Simulation summary

Within r²SCAN, Mg3Ag2Sn [P4/mmm] is found to have an unscreened plasma frequency of 7.52 eV, an RMS Fermi velocity of 12.0 ×10⁵ m/s, a resistivity–mean free path product (ρλ) of 11.0 ×10⁻¹⁶ Ω m², a minimum unscreened plasma frequency of 6.41 eV, a maximum plasma energy ħω_p of 8.01 eV and a ρ × λ (best axis) of 10.0 ×10⁻¹⁶ Ω m². tetragonal Mo5VSi2 [P-4m2, no. 115] was studied in r²SCAN, where its unscreened plasma frequency equals 5.16 eV, its RMS Fermi velocity equals 5.53 ×10⁵ m/s, its resistivity–mean free path product (ρλ) equals 10.4 ×10⁻¹⁶ Ω m², its minimum unscreened plasma frequency equals 4.95 eV, its maximum plasma energy ħω_p equals 5.27 eV and its ρ × λ (best axis) equals 10.1 ×10⁻¹⁶ Ω m². cubic AlPtNiSc [F-43m, no. 216] was studied in r²SCAN, where its unscreened plasma frequency equals 3.50 eV, its RMS Fermi velocity equals 4.55 ×10⁵ m/s and its resistivity–mean free path product (ρλ) equals 19.0 ×10⁻¹⁶ Ω m². Within r²SCAN, orthorhombic RhTmB4 [Pbam, no. 55] is found to have an unscreened plasma frequency of 2.87 eV, an RMS Fermi velocity of 3.86 ×10⁵ m/s, a resistivity–mean free path product (ρλ) of 24.7 ×10⁻¹⁶ Ω m², a minimum unscreened plasma frequency of 2.39 eV, a maximum plasma energy ħω_p of 3.10 eV and a ρ × λ (best axis) of 20.8 ×10⁻¹⁶ Ω m². Within r²SCAN, Zr8O3N [C2/m] is found to have an unscreened plasma frequency of 2.87 eV, an RMS Fermi velocity of 4.29 ×10⁵ m/s, a resistivity–mean free path product (ρλ) of 26.8 ×10⁻¹⁶ Ω m², a minimum unscreened plasma frequency of 2.49 eV, a maximum plasma energy ħω_p of 3.48 eV and a ρ × λ (best axis) of 19.7 ×10⁻¹⁶ Ω m². Within r²SCAN, monoclinic Pd2Co2ZrHf2As4 [Pm, no. 6] is found to have an unscreened plasma frequency of 1.03 eV, an RMS Fermi velocity of 1.48 ×10⁵ m/s, a resistivity–mean free path product (ρλ) of 79.5 ×10⁻¹⁶ Ω m², a minimum unscreened plasma frequency of 0.58 eV, a maximum plasma energy ħω_p of 1.31 eV and a ρ × λ (best axis) of 53.8 ×10⁻¹⁶ Ω m². antiperovskite InNd3C was studied in r²SCAN, where its unscreened plasma frequency equals 1.51 eV, its RMS Fermi velocity equals 2.90 ×10⁵ m/s and its resistivity–mean free path product (ρλ) equals 65.9 ×10⁻¹⁶ Ω m². Within r²SCAN, hexagonal ZnHfMg14 [P-6m2, no. 187] is found to have an unscreened plasma frequency of 4.02 eV, an RMS Fermi velocity of 5.57 ×10⁵ m/s, a resistivity–mean free path product (ρλ) of 19.1 ×10⁻¹⁶ Ω m², a minimum unscreened plasma frequency of 3.22 eV, a maximum plasma energy ħω_p of 4.36 eV and a ρ × λ (best axis) of 16.4 ×10⁻¹⁶ Ω m². orthorhombic Sn2Sc5Sb2 [Cmce, no. 64] was studied in r²SCAN, where its unscreened plasma frequency equals 1.71 eV, its RMS Fermi velocity equals 2.17 ×10⁵ m/s, its resistivity–mean free path product (ρλ) equals 42.1 ×10⁻¹⁶ Ω m², its minimum unscreened plasma frequency equals 1.04 eV, its maximum plasma energy ħω_p equals 1.99 eV and its ρ × λ (best axis) equals 33.6 ×10⁻¹⁶ Ω m². Within r²SCAN, monoclinic MoTaCe2N6 [P21/c, no. 14] is found to have an unscreened plasma frequency of 2.33 eV, an RMS Fermi velocity of 2.52 ×10⁵ m/s, a resistivity–mean free path product (ρλ) of 24.4 ×10⁻¹⁶ Ω m², a minimum unscreened plasma frequency of 2.13 eV, a maximum plasma energy ħω_p of 2.46 eV and a ρ × λ (best axis) of 22.7 ×10⁻¹⁶ Ω m². Within r²SCAN, HfPd4Zn2Ga [P4/mmm] is found to have an unscreened plasma frequency of 5.62 eV, an RMS Fermi velocity of 6.42 ×10⁵ m/s, a resistivity–mean free path product (ρλ) of 10.8 ×10⁻¹⁶ Ω m², a minimum unscreened plasma frequency of 4.21 eV, a maximum plasma energy ħω_p of 6.21 eV and a ρ × λ (best axis) of 9.28 ×10⁻¹⁶ Ω m². Within r²SCAN, tetragonal NiCuIO6 [P42nm, no. 102] is found to have an unscreened plasma frequency of 0.30 eV, an RMS Fermi velocity of 1.46 ×10⁵ m/s, a resistivity–mean free path product (ρλ) of 929 ×10⁻¹⁶ Ω m², a minimum unscreened plasma frequency of 0.22 eV, a maximum plasma energy ħω_p of 0.34 eV and a ρ × λ (best axis) of 817 ×10⁻¹⁶ Ω m². Within r²SCAN, rhombohedral PtPd8Ba3 [R-3m, no. 166] is found to have an unscreened plasma frequency of 2.37 eV, an RMS Fermi velocity of 2.25 ×10⁵ m/s, a resistivity–mean free path product (ρλ) of 24.2 ×10⁻¹⁶ Ω m², a minimum unscreened plasma frequency of 1.69 eV, a maximum plasma energy ħω_p of 2.65 eV and a ρ × λ (best axis) of 18.8 ×10⁻¹⁶ Ω m². orthorhombic PdLa4Si3 [Pmm2, no. 25] was studied in r²SCAN, where its unscreened plasma frequency equals 2.19 eV, its RMS Fermi velocity equals 2.80 ×10⁵ m/s, its resistivity–mean free path product (ρλ) equals 31.1 ×10⁻¹⁶ Ω m², its minimum unscreened plasma frequency equals 1.38 eV, its maximum plasma energy ħω_p equals 2.98 eV and its ρ × λ (best axis) equals 18.4 ×10⁻¹⁶ Ω m². Within r²SCAN, orthorhombic Al4AuRu3 [Pmmm, no. 47] is found to have an unscreened plasma frequency of 5.03 eV, an RMS Fermi velocity of 8.44 ×10⁵ m/s, a resistivity–mean free path product (ρλ) of 16.7 ×10⁻¹⁶ Ω m², a minimum unscreened plasma frequency of 4.16 eV, a maximum plasma energy ħω_p of 5.52 eV and a ρ × λ (best axis) of 13.9 ×10⁻¹⁶ Ω m². Within r²SCAN, γ-brass Zn8Au5 is found to have an unscreened plasma frequency of 5.48 eV, an RMS Fermi velocity of 11.2 ×10⁵ m/s and a resistivity–mean free path product (ρλ) of 19.2 ×10⁻¹⁶ Ω m². tetragonal NbScGe [P4/nmm, no. 129] was studied in r²SCAN, where its unscreened plasma frequency equals 3.68 eV, its RMS Fermi velocity equals 4.74 ×10⁵ m/s, its resistivity–mean free path product (ρλ) equals 19.0 ×10⁻¹⁶ Ω m², its minimum unscreened plasma frequency equals 2.75 eV, its maximum plasma energy ħω_p equals 4.07 eV and its ρ × λ (best axis) equals 16.6 ×10⁻¹⁶ Ω m². tetragonal BaFe2As2 (barium iron arsenide) [I4/mmm, no. 139] was studied in r²SCAN, where its unscreened plasma frequency equals 0.81 eV, its RMS Fermi velocity equals 2.48 ×10⁵ m/s, its resistivity–mean free path product (ρλ) equals 202 ×10⁻¹⁶ Ω m², its minimum unscreened plasma frequency equals 0.80 eV, its maximum plasma energy ħω_p equals 0.82 eV and its ρ × λ (best axis) equals 182 ×10⁻¹⁶ Ω m². Measurements on it find a plasma energy of 1.58 eV (in the basal plane, optical reflectivity). Within r²SCAN, rhombohedral AlCo4Fe2Si [R-3m, no. 166] is found to have an unscreened plasma frequency of 5.35 eV, an RMS Fermi velocity of 8.74 ×10⁵ m/s, a resistivity–mean free path product (ρλ) of 15.5 ×10⁻¹⁶ Ω m², a minimum unscreened plasma frequency of 4.80 eV, a maximum plasma energy ħω_p of 5.61 eV and a ρ × λ (best axis) of 14.3 ×10⁻¹⁶ Ω m². orthorhombic Ir2Sr2O7 [Imma, no. 74] was studied in r²SCAN, where its unscreened plasma frequency equals 1.24 eV, its RMS Fermi velocity equals 1.34 ×10⁵ m/s, its resistivity–mean free path product (ρλ) equals 50.6 ×10⁻¹⁶ Ω m², its minimum unscreened plasma frequency equals 0.78 eV, its maximum plasma energy ħω_p equals 1.82 eV and its ρ × λ (best axis) equals 28.3 ×10⁻¹⁶ Ω m². orthorhombic PaRhTlS3 [Cmcm, no. 63] was studied in r²SCAN, where its unscreened plasma frequency equals 1.67 eV, its RMS Fermi velocity equals 3.98 ×10⁵ m/s, its resistivity–mean free path product (ρλ) equals 71.1 ×10⁻¹⁶ Ω m², its minimum unscreened plasma frequency equals 0.21 eV, its maximum plasma energy ħω_p equals 2.85 eV and its ρ × λ (best axis) equals 24.4 ×10⁻¹⁶ Ω m². orthorhombic MnCr2GeN [Pmm2, no. 25] was studied in r²SCAN, where its unscreened plasma frequency equals 2.26 eV, its RMS Fermi velocity equals 2.42 ×10⁵ m/s, its resistivity–mean free path product (ρλ) equals 26.5 ×10⁻¹⁶ Ω m², its minimum unscreened plasma frequency equals 1.95 eV, its maximum plasma energy ħω_p equals 2.42 eV and its ρ × λ (best axis) equals 24.8 ×10⁻¹⁶ Ω m². Ti2CoRh [P4/mmm] was studied in r²SCAN, where its unscreened plasma frequency equals 4.56 eV, its RMS Fermi velocity equals 3.88 ×10⁵ m/s, its resistivity–mean free path product (ρλ) equals 9.75 ×10⁻¹⁶ Ω m², its minimum unscreened plasma frequency equals 4.19 eV, its maximum plasma energy ħω_p equals 5.23 eV and its ρ × λ (best axis) equals 7.41 ×10⁻¹⁶ Ω m². Sr2Pd3AuAl4 [P-4m2] was studied in r²SCAN, where its unscreened plasma frequency equals 4.77 eV, its RMS Fermi velocity equals 5.87 ×10⁵ m/s, its resistivity–mean free path product (ρλ) equals 13.6 ×10⁻¹⁶ Ω m², its minimum unscreened plasma frequency equals 3.83 eV, its maximum plasma energy ħω_p equals 5.17 eV and its ρ × λ (best axis) equals 11.1 ×10⁻¹⁶ Ω m². tetragonal InRh5Sc2Ge2 [P4/mbm, no. 127] was studied in r²SCAN, where its unscreened plasma frequency equals 3.04 eV, its RMS Fermi velocity equals 4.14 ×10⁵ m/s, its resistivity–mean free path product (ρλ) equals 24.5 ×10⁻¹⁶ Ω m², its minimum unscreened plasma frequency equals 1.43 eV, its maximum plasma energy ħω_p equals 4.85 eV and its ρ × λ (best axis) equals 10.0 ×10⁻¹⁶ Ω m². Within r²SCAN, Y2Au5Al8Si2 [Cmmm] is found to have an unscreened plasma frequency of 4.79 eV, an RMS Fermi velocity of 6.99 ×10⁵ m/s, a resistivity–mean free path product (ρλ) of 16.3 ×10⁻¹⁶ Ω m², a minimum unscreened plasma frequency of 3.16 eV, a maximum plasma energy ħω_p of 5.57 eV and a ρ × λ (best axis) of 12.8 ×10⁻¹⁶ Ω m². HfRuGe [P-62m] was studied in r²SCAN, where its unscreened plasma frequency equals 4.00 eV, its RMS Fermi velocity equals 5.38 ×10⁵ m/s, its resistivity–mean free path product (ρλ) equals 17.3 ×10⁻¹⁶ Ω m², its minimum unscreened plasma frequency equals 1.89 eV, its maximum plasma energy ħω_p equals 6.39 eV and its ρ × λ (best axis) equals 7.18 ×10⁻¹⁶ Ω m². Within r²SCAN, V6PdAl [Pm-3] is found to have an unscreened plasma frequency of 2.34 eV, an RMS Fermi velocity of 1.72 ×10⁵ m/s and a resistivity–mean free path product (ρλ) of 17.3 ×10⁻¹⁶ Ω m². Within r²SCAN, orthorhombic Ni4ScSi [Cmmm, no. 65] is found to have an unscreened plasma frequency of 4.55 eV, an RMS Fermi velocity of 4.07 ×10⁵ m/s, a resistivity–mean free path product (ρλ) of 10.3 ×10⁻¹⁶ Ω m², a minimum unscreened plasma frequency of 4.10 eV, a maximum plasma energy ħω_p of 5.03 eV and a ρ × λ (best axis) of 9.10 ×10⁻¹⁶ Ω m². hexagonal Zn3RhSc3Ge2 [P-62m, no. 189] was studied in r²SCAN, where its unscreened plasma frequency equals 3.16 eV, its RMS Fermi velocity equals 3.65 ×10⁵ m/s, its resistivity–mean free path product (ρλ) equals 19.8 ×10⁻¹⁶ Ω m², its minimum unscreened plasma frequency equals 3.07 eV, its maximum plasma energy ħω_p equals 3.33 eV and its ρ × λ (best axis) equals 18.4 ×10⁻¹⁶ Ω m². Within r²SCAN, orthorhombic In5Pd3Ca2 [Cmc21, no. 36] is found to have an unscreened plasma frequency of 3.71 eV, an RMS Fermi velocity of 5.08 ×10⁵ m/s, a resistivity–mean free path product (ρλ) of 19.3 ×10⁻¹⁶ Ω m², a minimum unscreened plasma frequency of 2.61 eV, a maximum plasma energy ħω_p of 4.75 eV and a ρ × λ (best axis) of 12.2 ×10⁻¹⁶ Ω m². rhombohedral Na6IF12 [R-3, no. 148] was studied in r²SCAN, where its unscreened plasma frequency equals 0.19 eV, its RMS Fermi velocity equals 0.45 ×10⁵ m/s, its resistivity–mean free path product (ρλ) equals 792 ×10⁻¹⁶ Ω m², its minimum unscreened plasma frequency equals 0.18 eV, its maximum plasma energy ħω_p equals 0.23 eV and its ρ × λ (best axis) equals 608 ×10⁻¹⁶ Ω m².